Calculated properties

1. cubic ordered Ga0.75Al0.25N (P-43m, No. 215), +0.5% uniaxial strain parallel to [111]: GFN1-xTB (tight binding) volume 13 Å³ per atom
2. hexagonal SnO2 (P6422, No. 181): PBEsol (remark: doubtful) hole mass (harmonic mean over directions) 6.417 m_e
3. cubic Sn4GeC3 (P-43m, No. 215): PBE volume 19 Å³ per atom
4. tetragonal Sr2HfZrO6 (I4/m, No. 87), biaxially strained by -0.5% in the (001) plane: PBE mean electron mass 0.68 electron masses
5. rhombohedral ordered ZnS0.5Se0.5 (R3m, No. 160): PBEsol density 4.838 g/cm³, mean distance to the nearest neighbour 2.349 Å, lattice constant a 3.885 Å, lattice constant c 19.05 Å, shortest distance from Zn to another atom 2.316 Å
6. orthorhombic Ta2O5 (Pmm2, No. 25): LAK calculated smallest direct gap 3.393 eV [measured: Ta2O5 (Amm2): band gap = 4.0 eV (powder, diffuse reflectance)]
7. tetragonal Rb4KNaAu2O2 (P4/mmm, No. 123), biaxially strained by -4.5% in the (001) plane: PBEsol strain normal to the (001) plane 2.020 %
8. tetragonal ordered Ge2.5Si0.5N4 (I-4, No. 82), biaxially strained by +2% in the (001) plane: LAK (remark: doubtful) hole mass (harmonic mean over directions) 1.558 m_e
9. Ti3Mn3InSb (Amm2), +1.6% biaxial strain in the (001) plane: PBEsol (remark: doubtful) volume 16 Å³ per atom
10. orthorhombic LiZnF3 (Pnma, No. 62): LDA (remark: doubtful) hole mass (harmonic mean over directions) 2.165 m_e
11. orthorhombic Au3Cu4 (Imm2, No. 44), biaxially strained by -1% in the (001) plane: EAM (force field) (remark: doubtful: it relaxed to a cell whose proportions differ from the given one's by over 8%) energy relative to the unstrained cell 1.580 meV/atom, mean in-plane stress, positive in tension -1.822 GPa
12. rhombohedral LaTaP2Cl2 (R-3m, No. 166): PBE lattice constant a 4.728 Å, lattice constant c 21.62 Å, density 5.386 g/cm³, mean distance to the nearest neighbour 2.608 Å, shortest distance from La to its first shell of neighbours 2.990 Å, longest distance from La to its first shell of neighbours 3.268 Å
13. CdCoPO5 (C2): r²SCAN largest spin moment on one atom 2.920 μB
14. tetragonal Sr2HfPbO6 (P4/mmm, No. 123): PW91 calculated smallest direct gap 1.453 eV
15. rhombohedral Na3LiCl3I (R3m, No. 160), biaxially strained by +2% in the (0001) plane: SevenNet-l3i5+D3(BJ) (machine-learned potential) energy relative to the unstrained cell 2.511 meV/atom, mean in-plane stress, positive in tension 0.850 GPa
16. LaNiAl2 (Cmmm): SevenNet-l3i5 (machine-learned potential) energy of formation -0.6 eV per atom
17. trigonal InAlAsSb (P3m1, No. 156): SevenNet-0 (machine-learned potential) volume 30 Å³ per atom
18. cubic LaB6 (Pm-3m, No. 221), under +1.5% shear between [110] and [001]: PBE density of states within about 0.2 eV of the Fermi level 0.136 states/eV per atom, energy relative to the unstrained cell 0.687 meV/atom, shear stress 1.397 GPa
19. tetragonal Cs2PbSnCl6 (P4/m, No. 83): PET-OMat-S+D3(BJ) (machine-learned potential) elastic constant C44 6.30 GPa
20. cubic YHfFe4 (F-43m, No. 216), nonmagnetic calculation: r²SCAN (remark: doubtful: it includes the strain energy of another functional's geometry) energy relative to the ferromagnetic start 628.9 meV per Fe atom
21. orthorhombic ordered Mg0.4Hg0.6O (Imm2, No. 44): LDA volume 14 Å³ per atom
22. MgBrI (P3m1), -0.8% uniaxial strain along [11-20]: PET-MAD-S 1.6+D3(BJ) (machine-learned potential) volume 30 Å³ per atom
23. trigonal Sb2PI (P3m1, No. 156), at a pressure of 1.5 GPa: LDA density of states within about 0.4 eV of the Fermi level 0.423 states/eV per atom
24. SnSi2O6 (C2): mBJ mean electron mass 0.79 electron masses